Calculated properties

formula, space group, case, expt., functional, remark, calculated band-gap energy [eV]
BiSc2SbSe4Te2, -, "nanosheet, strained -1% along both in-plane axes", -, HSE06, -, 1.77
orthorhombic Sn2MgO5, Cmcm, -, -, r2SCAN, -, 2.59
monoclinic zirconium(IV) chloride, P2/c, -, -, r²SCAN+rVV10, -, 3.97
WMoS4, P-3m1, -, "WMoS4 (alloy, P63/mmc): band gap 1.4 eV (photoluminescence at ambient conditions)", PBE0@PBE, -, 1.93
VW2Ge3Si3, Cm, -4.5% biaxial strain in the (001) plane, -, SCAN, -, 0.00
tetragonal Mg4SSeTe2, P-42m, +1% (001) biaxial strain, -, GW (G0W0 from PBE), -, 3.04
tetragonal scandium aluminate, I4/mcm, under 6 GPa pressure, -, r²SCAN+rVV10, -, 3.17
GeSc2SeTe3, Imm2, -, -, PBE0, -, 1.42
trigonal ordered InAs0.5Sb0.5, P3m1, +1% (0001) biaxial strain, "InAs0.5Sb0.5 (alloy, zinc blende, F-43m): band gap 0.11 eV (film, 5 K, magneto-infrared transmission)", r2SCAN, -, 0.00
trigonal Ni2Ir4Fe3Si3, P-3m1, -, -, LDA, -, 0.00
hexagonal lanthana, P6/mmm, +2% (0001) biaxial strain, unstrained La2O3 (P-3m1): band gap 6.0 eV, HSE06@PBE, -, 3.02
C, Fd-3m, -, "band gap 5.5 eV (diamond, 298 K)", GW (G0W0 from PBE), -, 5.52
cubic indium(III) nitride, -, "ε_biax = -4.5% in the (001) plane, all other strains zero", "unstrained InN (zincblende, F-43m): band gap 0.61 eV (direct)", PBE, -, 0.00
trigonal Al5Nb, P-3m1, -, -, LDA, -, 0.00
NbWSe3S, -, "sheet, +0.8% biaxial strain in its plane", -, GFN1-xTB (tight binding), -, 0.00
SnSi2, P-3m1, on the lattice of GeSi2, -, LAK, doubtful: so small a gap may close between the k-points, 0.03